Computed values

formula; space group; system; theory; cell volume per atom [Å3/atom]; observed
YCoIn2; Cmcm; -; GGA-PBEsol; 19.9; -
ScAl2Ga2N5; R3m; -; GGA-PBEsol; 11.6; -
MgRh5; P-62m; biaxial ε_∥ = +2%, (0001) plane; N12; 14.4; -
ScBi2SbS6; P1; +1.2% strain applied along the [001] axis; PET-OMAD-S (machine-learned potential); 25.5; -
Mg2HgN2; C2/m; -; r2SCAN+rVV10; 14.7; -
Sc3Ir3Rh3AlGa2; Imm2; -; MACE-MPA-0 (machine-learned potential); 15.2; -
TaV3CN; Imm2; -; r2SCAN+SOC; 11.8; -
L10 MnPd; P4/mmm; -; HSE12s; 15.9; volume 14.84 Å³/atom (diffraction)
HfInN2; P4/mmm; -; r²SCAN; 12.4; -
AgInSe2; R-3m; -1.5% strain applied along the [1-100] axis; r2SCAN+rVV10; 22.1; unstrained AgInSe2 (I-42d): volume 27.00 Å³/atom (diffraction)
AgAuGa4; P4/mmm; -; PET-OMAD-S (machine-learned potential); 18.8; -
B3 BeS; -; biaxial ε_∥ = -0.5%, (111) plane; r²SCAN; 14.3; -